Relaxed structures from a DFT study of Ir on Nb's site in LiNbO3 (R3c)

They can include metastable forms and reference structures, such as a clean host or a free molecule. Learned potentials proposed many of the starting structures, and made any amorphous part.

A periodic cell (IrLi38Nb37O114, atomic moments summing to 1.8 μB), relaxed in r2SCAN with forces of up to 0.11 eV/Å left:
190
Lattice="7.7065 10.3818 4.6279 12.8441 -1.4831 -4.6279 -5.1376 11.8649 -4.6279" pbc="T T T"
O 8.364 8.934 -7.608
O 6.164 10.531 -7.609
O 8.607 11.696 -7.631
Li 5.157 8.896 -6.918
Li 10.274 8.893 -6.945
Li 7.709 13.344 -6.907
Ir 7.714 10.396 -6.364
Nb 10.277 5.933 -6.242
Nb 2.568 10.379 -6.235
Nb 10.278 14.836 -6.235
O 12.161 3.029 -5.365
O 9.281 4.573 -5.363
O 6.815 5.753 -5.366
O 11.949 5.763 -5.361
O 4.468 7.475 -5.369
O 9.59 7.485 -5.375
O 1.576 9.016 -5.367
O 11.814 9.04 -5.376
O -0.892 10.203 -5.365
O 4.232 10.214 -5.353
O 9.286 10.24 -5.367
O 1.882 11.926 -5.366
O 12.156 11.927 -5.368
O 4.142 13.471 -5.365
O 9.294 13.479 -5.359
O 6.806 14.652 -5.367
O 11.958 14.656 -5.362
O 9.594 16.38 -5.365
O 11.853 17.917 -5.361
O 6.713 9.055 -5.348
O 7.024 11.91 -5.331
Li 7.707 7.443 -4.665
Li 10.277 2.977 -4.622
Li 2.584 7.419 -4.622
Li 12.839 7.43 -4.629
Li 0 11.863 -4.623
Li 5.149 11.853 -4.633
Li 10.263 11.887 -4.632
Li 7.708 16.302 -4.618
Li 12.842 16.313 -4.619
Nb 7.673 13.292 -3.961
Nb 10.272 0.022 -3.925
Nb 7.706 4.458 -3.925
Nb 12.855 4.454 -3.929
Nb 0 8.887 -3.933
Nb 5.192 8.918 -3.949
Nb 10.265 8.888 -3.928
Nb 2.573 13.344 -3.926
Nb 12.842 13.348 -3.926
Nb -2.559 13.361 -3.924
Nb 10.278 17.796 -3.918
Nb 15.406 17.785 -3.917
O 8.701 3.088 -3.054
O 11.173 4.269 -3.052
O 0.996 7.535 -3.052
O 6.141 7.531 -3.055
O -1.682 8.717 -3.058
O 3.482 8.714 -3.061
O 8.59 8.725 -3.055
O 13.73 8.719 -3.053
O 10.95 10.441 -3.071
O 0.887 13.168 -3.054
O 11.169 13.168 -3.05
O -1.875 14.902 -3.051
O 8.363 14.865 -3.059
O 16.405 16.424 -3.052
O 8.601 17.615 -3.052
O 13.726 17.615 -3.058
O 8.604 -0.178 -3.047
O 5.819 1.54 -3.049
O 10.965 1.541 -3.045
O 3.56 3.085 -3.047
O 13.84 3.09 -3.048
O 6.03 4.271 -3.049
O 3.258 5.984 -3.05
O 8.397 5.991 -3.049
O 13.526 5.997 -3.047
O 11.255 7.541 -3.048
O 0.674 10.435 -3.049
O 5.814 10.442 -3.014
O 16.098 10.436 -3.039
O -1.591 11.989 -3.047
O 3.552 11.986 -3.041
O 8.704 11.98 -3.049
O 13.839 11.985 -3.046
O 6.01 13.168 -3.042
O 16.307 13.167 -3.042
O 3.249 14.889 -3.049
O 13.53 14.885 -3.05
O 0.993 16.438 -3.048
O 6.122 16.436 -3.05
O 11.265 16.429 -3.048
O 3.461 17.622 -3.044
O 10.968 19.339 -3.045
Li 7.705 1.486 -2.307
Li 0.008 5.936 -2.307
Li 5.143 5.938 -2.31
Li 10.278 5.931 -2.305
Li 15.413 5.936 -2.305
Li 2.574 10.37 -2.318
Li 7.707 10.386 -2.322
Li 12.837 10.381 -2.315
Li 0.005 14.835 -2.307
Li 5.135 14.83 -2.305
Li 10.256 14.823 -2.321
Li 15.413 14.827 -2.304
Li 7.707 19.273 -2.308
Nb -0.002 2.971 -1.612
Nb 5.138 2.972 -1.612
Nb 10.27 2.977 -1.609
Nb 2.588 7.438 -1.629
Nb 7.703 7.419 -1.615
Nb 12.85 7.415 -1.606
Nb 17.987 7.411 -1.607
Nb 0.003 11.871 -1.616
Nb 5.138 11.872 -1.605
Nb 10.271 11.863 -1.616
Nb 15.408 11.865 -1.611
Nb 2.569 16.311 -1.61
Nb 7.713 16.286 -1.629
Nb 12.839 16.31 -1.609
Nb 5.139 20.767 -1.609
O 1.882 0.062 -0.731
O 4.144 1.606 -0.729
O 1.669 2.789 -0.721
O 6.812 2.792 -0.735
O 4.456 4.511 -0.736
O 9.584 4.513 -0.735
O 1.58 6.072 -0.74
O 6.717 6.054 -0.735
O 11.854 6.053 -0.735
O 4.252 7.242 -0.732
O 9.382 7.238 -0.737
O 14.523 7.243 -0.729
O 1.887 8.964 -0.737
O 7.023 8.958 -0.733
O 12.158 8.957 -0.739
O 17.318 8.951 -0.711
O 4.138 10.511 -0.726
O 9.282 10.5 -0.735
O 14.423 10.5 -0.734
O 19.563 10.5 -0.726
O 1.667 11.688 -0.728
O 6.811 11.692 -0.725
O 11.952 11.68 -0.743
O 17.092 11.686 -0.72
O 4.446 13.412 -0.725
O 9.591 13.399 -0.735
O 14.73 13.403 -0.734
O 1.577 14.948 -0.735
O 6.709 14.946 -0.729
O 11.851 14.945 -0.736
O 4.244 16.137 -0.731
O 9.386 16.13 -0.738
O 7.033 17.842 -0.742
O 1.883 17.852 -0.73
O 4.142 19.415 -0.716
O 1.682 20.591 -0.721
Li 2.569 4.464 0.003
Li 7.703 4.452 0.011
Li 5.138 8.906 0.007
Li 10.274 8.899 0.006
Li 15.42 8.9 0.013
Li 2.568 13.348 0.013
Li 7.708 13.348 0.008
Li 12.843 13.343 0.006
Li 5.145 17.797 0.001
Nb 5.14 5.938 0.702
Nb 10.274 5.936 0.705
Nb 2.57 10.38 0.705
Nb 7.707 10.381 0.702
Nb 12.84 10.382 0.702
Nb 5.139 14.83 0.704
Nb 10.276 14.833 0.701
O 3.464 5.763 1.576
O 5.827 7.477 1.586
O 10.957 7.476 1.583
O 3.561 9.023 1.589
O 8.699 9.019 1.583
O 13.835 9.018 1.575
O 6.032 10.202 1.585
O 11.165 10.205 1.58
O 8.39 11.921 1.584
O 6.128 13.466 1.587
O 8.599 14.649 1.582
O 5.824 16.371 1.583
Li 7.71 7.417 2.328
Li 5.14 11.861 2.327
Li 10.274 11.866 2.323
Li 7.716 10.384 4.601

A periodic cell (IrLi38Nb37O114, charge +2, atomic moments summing to 1.8 μB), relaxed in r2SCAN with forces of up to 0.15 eV/Å left:
190
Lattice="7.7065 10.3818 4.6279 12.8441 -1.4831 -4.6279 -5.1376 11.8649 -4.6279" pbc="T T T"
O 8.364 8.986 -7.621
O 6.181 10.497 -7.621
O 8.581 11.667 -7.626
Li 5.098 8.889 -6.953
Li 10.294 8.854 -6.969
Li 7.729 13.384 -6.953
Ir 7.692 10.388 -6.39
Nb 10.286 5.927 -6.237
Nb 2.564 10.369 -6.233
Nb 10.272 14.838 -6.237
O 12.153 3.022 -5.356
O 9.283 4.58 -5.357
O 6.826 5.749 -5.354
O 4.501 7.497 -5.371
O 9.591 7.504 -5.396
O 11.797 9.048 -5.373
O 6.808 9.09 -5.386
O -0.887 10.21 -5.356
O 4.276 10.19 -5.393
O 9.252 10.278 -5.415
O 7.003 11.791 -5.399
O 1.897 11.914 -5.357
O 12.156 11.935 -5.356
O 4.136 13.459 -5.353
O 9.254 13.458 -5.391
O 6.813 14.602 -5.37
O 11.943 14.65 -5.355
O 11.857 17.91 -5.354
O 11.949 5.763 -5.347
O 1.585 9.014 -5.346
O 9.586 16.366 -5.347
Li 10.274 2.994 -4.625
Li 2.575 7.4 -4.621
Li 7.734 7.403 -4.622
Li 12.855 7.427 -4.626
Li 5.101 11.845 -4.601
Li 0.017 11.857 -4.626
Li 10.273 11.909 -4.619
Li 7.693 16.319 -4.624
Li 12.831 16.303 -4.623
Nb 10.25 0.056 -3.975
Nb 7.71 4.449 -3.915
Nb 12.834 4.448 -3.91
Nb 10.291 8.848 -3.925
Nb 0.004 8.907 -3.907
Nb 5.103 8.909 -3.919
Nb -2.538 13.347 -3.948
Nb 2.564 13.344 -3.916
Nb 7.726 13.386 -3.924
Nb 12.84 13.355 -3.92
Nb 10.281 17.783 -3.907
Nb 15.387 17.763 -3.949
O 3.249 5.998 -3.05
O 6.139 7.553 -3.084
O 8.581 8.726 -3.099
O 13.724 8.71 -3.051
O 10.932 10.436 -3.095
O 5.824 10.452 -3.075
O 8.699 11.963 -3.109
O 6.039 13.155 -3.082
O 11.166 13.174 -3.054
O 6.143 16.431 -3.05
O 8.632 -0.192 -3.042
O 5.811 1.538 -3.046
O 10.98 1.508 -3.025
O 3.554 3.082 -3.037
O 8.712 3.073 -3.048
O 13.838 3.089 -3.047
O 6.032 4.265 -3.035
O 11.162 4.256 -3.033
O 8.396 5.985 -3.049
O 13.518 5.99 -3.034
O 0.996 7.543 -3.036
O 11.243 7.521 -3.029
O -1.677 8.718 -3.049
O 3.462 8.743 -3.034
O 16.102 10.434 -3.035
O 0.673 10.451 -3.032
O -1.622 11.983 -3.024
O 3.554 11.985 -3.047
O 13.841 11.987 -3.035
O 0.872 13.164 -3.048
O 16.312 13.162 -3.043
O -1.899 14.877 -3.043
O 3.246 14.89 -3.035
O 8.41 14.871 -3.028
O 13.533 14.9 -3.045
O 0.996 16.445 -3.045
O 11.28 16.431 -3.032
O 16.401 16.455 -3.043
O 3.464 17.625 -3.035
O 8.603 17.608 -3.035
O 13.746 17.642 -3.034
O 10.959 19.334 -3.045
Li 7.699 1.475 -2.3
Li -0.001 5.932 -2.306
Li 5.138 5.944 -2.317
Li 10.269 5.916 -2.282
Li 15.415 5.929 -2.304
Li 2.561 10.392 -2.285
Li 7.704 10.381 -2.349
Li 12.827 10.372 -2.322
Li -0.001 14.841 -2.304
Li 5.147 14.825 -2.316
Li 10.29 14.828 -2.284
Li 15.422 14.827 -2.301
Li 7.71 19.282 -2.306
Nb -0.008 2.969 -1.609
Nb 5.139 2.976 -1.611
Nb 10.254 2.961 -1.6
Nb 2.56 7.403 -1.592
Nb 7.702 7.423 -1.619
Nb 12.865 7.41 -1.588
Nb 17.987 7.402 -1.607
Nb 0.003 11.884 -1.601
Nb 5.147 11.864 -1.613
Nb 10.27 11.853 -1.624
Nb 15.389 11.861 -1.621
Nb 2.579 16.305 -1.612
Nb 7.699 16.331 -1.588
Nb 12.857 16.299 -1.599
Nb 5.146 20.77 -1.606
O 9.278 10.495 -0.751
O 11.948 11.668 -0.752
O 1.875 0.063 -0.73
O 4.133 1.599 -0.706
O 1.653 2.78 -0.708
O 6.806 2.783 -0.728
O 4.449 4.501 -0.725
O 9.594 4.496 -0.717
O 1.568 6.046 -0.723
O 6.704 6.064 -0.745
O 11.848 6.055 -0.726
O 4.246 7.24 -0.731
O 9.376 7.233 -0.736
O 14.533 7.233 -0.719
O 17.323 8.94 -0.705
O 1.891 8.958 -0.726
O 7.02 8.963 -0.748
O 12.161 8.955 -0.732
O 4.143 10.513 -0.729
O 14.434 10.499 -0.724
O 19.568 10.483 -0.721
O 1.661 11.689 -0.715
O 6.822 11.69 -0.745
O 17.104 11.681 -0.711
O 4.466 13.414 -0.744
O 9.599 13.397 -0.74
O 14.738 13.398 -0.727
O 1.575 14.96 -0.728
O 6.715 14.951 -0.73
O 11.858 14.956 -0.718
O 4.243 16.146 -0.724
O 9.381 16.13 -0.727
O 1.887 17.869 -0.711
O 7.019 17.866 -0.721
O 4.147 19.43 -0.703
O 1.687 20.6 -0.719
Li 2.558 4.45 0.015
Li 7.698 4.458 0.009
Li 5.14 8.905 0.003
Li 10.27 8.897 0.001
Li 15.424 8.884 0.017
Li 2.579 13.35 0.004
Li 7.711 13.343 0.002
Li 12.839 13.335 0.007
Li 5.141 17.811 0.015
Nb 5.138 5.937 0.706
Nb 10.279 5.938 0.716
Nb 2.57 10.373 0.717
Nb 7.707 10.379 0.697
Nb 12.839 10.378 0.706
Nb 5.141 14.826 0.706
Nb 10.27 14.829 0.713
O 3.46 5.746 1.591
O 5.827 7.473 1.59
O 10.958 7.477 1.594
O 3.566 9.018 1.597
O 8.706 9.025 1.58
O 13.851 9.024 1.59
O 6.034 10.193 1.58
O 11.166 10.206 1.585
O 8.382 11.923 1.58
O 6.127 13.463 1.589
O 8.595 14.647 1.592
O 5.814 16.378 1.591
Li 7.716 7.428 2.306
Li 5.147 11.848 2.296
Li 10.261 11.861 2.305
Li 7.721 10.381 4.526

A periodic cell (IrLi38Nb37O114, charge +4), relaxed in r2SCAN with forces of up to 0.17 eV/Å left:
190
Lattice="7.7065 10.3818 4.6279 12.8441 -1.4831 -4.6279 -5.1376 11.8649 -4.6279" pbc="T T T"
O 8.353 9.008 -7.605
O 6.192 10.509 -7.603
O 8.573 11.63 -7.604
Li 10.331 8.836 -6.977
Li 5.053 8.881 -6.976
Li 7.732 13.433 -6.974
Ir 7.708 10.384 -6.464
Nb 10.293 5.939 -6.257
Nb 2.565 10.362 -6.258
Nb 10.261 14.842 -6.257
O 12.149 3.026 -5.361
O 9.276 4.596 -5.367
O 6.827 5.748 -5.36
O 4.507 7.507 -5.377
O 9.582 7.538 -5.431
O 11.796 9.047 -5.376
O 6.852 9.118 -5.448
O -0.884 10.211 -5.363
O 4.305 10.179 -5.431
O 9.229 10.276 -5.446
O 7.036 11.755 -5.448
O 1.913 11.915 -5.369
O 12.159 11.938 -5.36
O 9.232 13.428 -5.43
O 4.134 13.459 -5.359
O 6.819 14.593 -5.377
O 11.931 14.635 -5.367
O 11.853 17.906 -5.362
O 11.941 5.773 -5.348
O 1.597 9.019 -5.346
O 9.578 16.353 -5.345
Li 0.065 11.824 -4.652
Li 10.278 3.037 -4.649
Li 2.561 7.384 -4.633
Li 7.752 7.376 -4.601
Li 12.873 7.426 -4.633
Li 5.077 11.842 -4.599
Li 10.287 11.927 -4.601
Li 7.68 16.333 -4.649
Li 12.78 16.281 -4.65
Nb 10.2 0.115 -4.04
Nb -2.429 13.353 -4.042
Nb 15.35 17.676 -4.039
Nb 7.734 4.448 -3.938
Nb 12.831 4.457 -3.919
Nb 10.312 8.841 -3.924
Nb 0.011 8.905 -3.918
Nb 5.067 8.893 -3.924
Nb 2.553 13.325 -3.937
Nb 7.736 13.41 -3.924
Nb 12.83 13.371 -3.937
Nb 10.272 17.781 -3.917
O 8.627 -0.195 -3.056
O 5.812 1.54 -3.061
O 8.721 3.069 -3.063
O 13.84 3.096 -3.058
O 3.246 6.007 -3.058
O 8.396 5.985 -3.062
O 6.143 7.562 -3.107
O -1.673 8.713 -3.058
O 8.572 8.725 -3.136
O 13.724 8.706 -3.058
O 10.93 10.438 -3.107
O 5.837 10.459 -3.136
O 3.554 11.983 -3.064
O 8.707 11.96 -3.138
O 6.045 13.147 -3.107
O 0.866 13.16 -3.063
O 11.167 13.178 -3.063
O 16.309 13.163 -3.061
O -1.917 14.871 -3.054
O 13.533 14.916 -3.064
O 0.996 16.442 -3.061
O 6.147 16.431 -3.057
O 16.405 16.469 -3.055
O 10.949 19.337 -3.059
O 11.002 1.48 -3.005
O 3.554 3.085 -3.041
O 11.161 4.244 -3.041
O 6.035 4.271 -3.043
O 13.515 5.99 -3.037
O 0.999 7.547 -3.038
O 11.237 7.51 -3.027
O 3.453 8.759 -3.026
O 16.101 10.434 -3.041
O 0.662 10.459 -3.043
O -1.651 11.978 -3.005
O 13.834 11.991 -3.043
O 3.248 14.885 -3.044
O 8.429 14.873 -3.022
O 11.294 16.442 -3.042
O 3.463 17.625 -3.041
O 8.604 17.609 -3.035
O 13.766 17.686 -3.007
Li 7.705 10.381 -2.376
Li 7.696 1.47 -2.312
Li -0.002 5.932 -2.319
Li 10.27 5.909 -2.276
Li 15.413 5.929 -2.317
Li 5.135 5.965 -2.332
Li 2.552 10.4 -2.278
Li 12.818 10.364 -2.332
Li -0.005 14.845 -2.312
Li 5.164 14.817 -2.331
Li 10.299 14.836 -2.277
Li 15.427 14.828 -2.313
Li 7.707 19.281 -2.317
Nb 5.173 3.023 -1.661
Nb 15.347 11.866 -1.66
Nb 2.6 16.257 -1.659
Nb -0.01 2.978 -1.616
Nb 10.252 2.958 -1.604
Nb 2.552 7.395 -1.59
Nb 7.698 7.429 -1.627
Nb 12.87 7.41 -1.59
Nb 17.974 7.399 -1.616
Nb 10.266 11.848 -1.628
Nb 0.004 11.886 -1.604
Nb 5.154 11.865 -1.627
Nb 7.697 16.338 -1.591
Nb 12.86 16.297 -1.604
Nb 5.154 20.765 -1.616
O 6.694 6.07 -0.76
O 7.016 8.966 -0.762
O 9.278 10.491 -0.762
O 6.825 11.688 -0.763
O 11.946 11.661 -0.762
O 4.478 13.415 -0.761
O 1.862 0.056 -0.713
O 4.164 1.575 -0.723
O 1.648 2.769 -0.706
O 6.806 2.781 -0.741
O 4.445 4.49 -0.728
O 9.597 4.491 -0.719
O 1.559 6.045 -0.727
O 11.845 6.058 -0.73
O 4.24 7.233 -0.732
O 9.369 7.231 -0.746
O 14.535 7.227 -0.727
O 17.329 8.941 -0.705
O 1.894 8.958 -0.73
O 12.166 8.953 -0.732
O 4.147 10.518 -0.746
O 14.439 10.502 -0.729
O 19.571 10.483 -0.712
O 1.66 11.69 -0.72
O 17.106 11.716 -0.724
O 9.604 13.395 -0.745
O 14.739 13.401 -0.74
O 1.573 14.963 -0.74
O 6.713 14.959 -0.73
O 11.861 14.963 -0.72
O 9.379 16.127 -0.73
O 4.234 16.151 -0.729
O 1.853 17.856 -0.725
O 7.024 17.872 -0.726
O 4.143 19.435 -0.705
O 1.685 20.606 -0.714
Li 2.543 4.457 0.005
Li 7.697 4.468 -0.013
Li 5.14 8.908 -0.011
Li 10.265 8.895 -0.01
Li 15.419 8.873 0.005
Li 2.588 13.348 -0.015
Li 7.713 13.341 -0.01
Li 12.832 13.329 -0.016
Li 5.155 17.815 0.004
Nb 5.138 5.939 0.701
Nb 10.28 5.937 0.708
Nb 2.57 10.373 0.708
Nb 7.705 10.381 0.688
Nb 12.835 10.378 0.7
Nb 5.143 14.825 0.701
Nb 10.265 14.832 0.708
O 3.458 5.735 1.59
O 5.827 7.468 1.591
O 10.953 7.476 1.594
O 3.567 9.022 1.593
O 8.709 9.034 1.575
O 13.854 9.027 1.589
O 6.036 10.187 1.574
O 11.168 10.212 1.592
O 8.371 11.925 1.574
O 6.121 13.465 1.592
O 8.597 14.647 1.594
O 5.805 16.384 1.588
Li 7.721 7.437 2.249
Li 5.148 11.84 2.248
Li 10.248 11.866 2.244
Li 7.706 10.38 4.38

A periodic cell (IrLi38Nb37O114, charge -3, atomic moments summing to 0.9 μB), relaxed in r2SCAN:
190
Lattice="7.7065 10.3818 4.6279 12.8441 -1.4831 -4.6279 -5.1376 11.8649 -4.6279" pbc="T T T"
Li 7.71 10.389 -9.231
O 8.364 8.898 -7.62
O 6.102 10.553 -7.623
O 8.654 11.684 -7.638
Li 5.185 8.909 -6.92
Li 10.247 8.928 -6.91
Li 7.698 13.287 -6.919
Ir 7.714 10.378 -6.408
Nb 10.279 5.924 -6.25
Nb 2.572 10.381 -6.248
Nb 10.283 14.82 -6.248
O 12.162 3.018 -5.376
O 9.283 4.553 -5.378
O 6.803 5.746 -5.375
O 11.957 5.75 -5.375
O 4.435 7.452 -5.365
O 1.575 9.016 -5.373
O 11.873 9.002 -5.361
O -0.896 10.203 -5.372
O 1.878 11.927 -5.374
O 12.165 11.912 -5.377
O 4.158 13.474 -5.38
O 6.818 14.676 -5.371
O 11.968 14.652 -5.37
O 9.605 16.369 -5.374
O 11.862 17.918 -5.368
O 9.6 7.435 -5.347
O 6.683 9.023 -5.3
O 4.217 10.211 -5.346
O 9.4 10.173 -5.302
O 7.056 11.935 -5.296
O 9.309 13.483 -5.348
Li 7.714 7.44 -4.664
Li 5.166 11.841 -4.668
Li 10.25 11.848 -4.662
Li 10.288 2.972 -4.621
Li 2.587 7.431 -4.607
Li 12.819 7.42 -4.605
Li 0.004 11.851 -4.616
Li 7.726 16.285 -4.608
Li 12.838 16.315 -4.62
Nb 12.896 4.455 -3.957
Nb -0.011 8.85 -3.954
Nb 5.261 8.885 -4.001
Nb 10.225 8.999 -4.004
Nb 7.643 13.242 -3.995
Nb 10.254 17.831 -3.963
Nb 10.263 -0.006 -3.928
Nb 7.704 4.462 -3.944
Nb 2.583 13.347 -3.948
Nb 12.84 13.334 -3.942
Nb -2.549 13.359 -3.929
Nb 15.424 17.786 -3.927
O 8.566 -0.165 -3.061
O 5.834 1.54 -3.051
O 10.968 1.544 -3.058
O 8.698 3.092 -3.067
O 13.854 3.074 -3.06
O 6.035 4.269 -3.052
O 11.189 4.267 -3.074
O 13.544 5.984 -3.052
O 0.985 7.517 -3.053
O 11.301 7.547 -3.052
O -1.693 8.71 -3.066
O 3.459 8.68 -3.053
O 0.676 10.414 -3.068
O 13.836 11.977 -3.058
O 0.91 13.163 -3.052
O 16.296 13.173 -3.059
O -1.847 14.909 -3.055
O 3.258 14.89 -3.061
O 8.36 14.898 -3.054
O 13.529 14.877 -3.064
O 0.99 16.423 -3.053
O 11.262 16.443 -3.061
O 16.415 16.398 -3.064
O 3.448 17.619 -3.056
O 13.734 17.615 -3.061
O 10.965 19.356 -3.061
O 3.566 3.065 -3.038
O 3.269 5.958 -3.029
O 8.403 5.98 -3.048
O 6.129 7.493 -3.021
O 8.602 8.698 -3.021
O 13.767 8.73 -3.017
O 5.806 10.438 -3.017
O 16.11 10.445 -3.046
O 10.993 10.453 -3.018
O -1.571 11.967 -3.044
O 3.55 11.982 -3.045
O 8.711 11.995 -3.019
O 5.993 13.189 -3.03
O 11.177 13.177 -3.044
O 6.097 16.43 -3.029
O 8.603 17.613 -3.039
Li 10.296 5.955 -2.353
Li 10.243 14.825 -2.35
Li 7.712 1.495 -2.313
Li 0.029 5.921 -2.307
Li 5.149 5.924 -2.297
Li 15.406 5.95 -2.3
Li 2.589 10.352 -2.35
Li 7.711 10.375 -2.346
Li 12.85 10.383 -2.3
Li 0.016 14.821 -2.314
Li 5.132 14.821 -2.298
Li 15.408 14.825 -2.316
Li 7.703 19.251 -2.306
Nb 12.765 7.429 -1.662
Nb 2.621 7.473 -1.658
Nb 7.735 16.245 -1.663
Nb 0.004 2.965 -1.62
Nb 5.134 2.964 -1.625
Nb 10.294 2.981 -1.641
Nb 7.711 7.418 -1.618
Nb 17.988 7.412 -1.624
Nb 0.002 11.845 -1.643
Nb 5.144 11.86 -1.623
Nb 10.28 11.856 -1.619
Nb 15.42 11.867 -1.622
Nb 2.574 16.312 -1.622
Nb 12.817 16.31 -1.644
Nb 5.142 20.762 -1.619
O 1.578 6.072 -0.751
O 7.045 17.842 -0.756
O 1.883 0.046 -0.728
O 4.163 1.587 -0.735
O 1.674 2.778 -0.719
O 6.818 2.786 -0.737
O 4.459 4.51 -0.739
O 9.585 4.506 -0.745
O 6.728 6.039 -0.729
O 11.844 6.037 -0.724
O 4.261 7.239 -0.721
O 9.384 7.239 -0.73
O 14.49 7.21 -0.735
O 1.885 8.958 -0.722
O 7.019 8.953 -0.726
O 12.154 8.966 -0.721
O 17.303 8.953 -0.731
O 4.151 10.499 -0.729
O 9.287 10.495 -0.728
O 14.419 10.504 -0.737
O 19.564 10.492 -0.736
O 1.676 11.674 -0.728
O 6.819 11.695 -0.727
O 11.959 11.7 -0.72
O 17.094 11.708 -0.744
O 4.439 13.396 -0.725
O 9.596 13.396 -0.729
O 14.721 13.403 -0.747
O 1.585 14.94 -0.749
O 6.706 14.934 -0.721
O 11.854 14.934 -0.734
O 4.249 16.134 -0.742
O 9.382 16.12 -0.712
O 1.87 17.84 -0.746
O 4.141 19.396 -0.738
O 1.684 20.594 -0.731
Li 7.708 4.443 -0.002
Li 2.578 4.47 -0.014
Li 5.14 8.903 0.002
Li 10.274 8.893 0.003
Li 15.388 8.885 -0.014
Li 2.569 13.341 0.001
Li 7.718 13.348 0.003
Li 12.85 13.346 0.008
Li 5.159 17.777 -0.015
Nb 5.147 5.932 0.698
Nb 10.278 5.921 0.69
Nb 2.574 10.388 0.691
Nb 7.708 10.38 0.696
Nb 12.844 10.383 0.699
Nb 5.146 14.815 0.695
Nb 10.292 14.827 0.689
O 3.473 5.774 1.574
O 5.842 7.472 1.582
O 10.954 7.469 1.576
O 3.575 9.019 1.578
O 8.692 9.012 1.578
O 13.813 9.009 1.576
O 6.029 10.215 1.572
O 11.161 10.208 1.582
O 8.403 11.909 1.583
O 6.121 13.448 1.587
O 8.606 14.626 1.585
O 5.841 16.348 1.574
Li 7.714 7.406 2.321
Li 5.137 11.862 2.323
Li 10.284 11.862 2.329
